Formula  Space group  System  Theory  Remark  Result  experimental value
orthorhombic SnCrO4(100) slab  Cmmm, orthorhombic  6.5-Å-thick slab  GGA-PBEsol  -  largest local magnetic moment (spin contribution) 2.038 μB  -
rhombohedral silver indium disulfide(11-20) slab  R-3m, rhombohedral  7.6-Å-thick slab  HSE06@PBE  -  computed bandgap 3.57 eV  bulk AgInS2 (tetragonal chalcopyrite, I-42d): band gap 1.87 eV
trigonal GeSSe  P-3m1, trigonal  In substituting for Ge (In_Ge) (next to 6 S), 1/8 substitution  r2SCAN+rVV10  doubtful  D(E) averaged from about 0.4 eV below to about 0.4 eV above E_F 0.249 states/eV per atom  -
monoclinic RbBSe3  P2_1/c, monoclinic  -  GGA-PBEsol  -  volume per atom 26.3 Å3/atom  volume 26.77 Å³/atom (diffraction)
half-Heusler ZnNiSb(110) slab  -  10.3-Å-thick slab  MACE-MPA-0 (machine-learned potential)  -  surface energy 0.78 J/m^2  -
orthorhombic Ni3CoYB  C222, orthorhombic  -  TPSS  doubtful: it includes the strain energy of another functional's geometry  E_form -0.42 eV/atom  -
orthorhombic Ge2N2O  Cmc2_1, orthorhombic  H substituting for O (H_O), 25% H-doped  GGA-PBE  -  length of lattice vector a 9.656 Å; lattice parameter b 5.867 Å; unit-cell parameter c 5.197 Å; ⟨d⟩ from the doped site to its 2 NNs 1.776 Å; lattice volume change on a per-atom basis 2.466 %  -
monoclinic In6Se5S  Cm, monoclinic  nanosheet, 1-layer  PBE+D3(BJ)  doubtful  E_vac − E_VBM 6.08 eV  -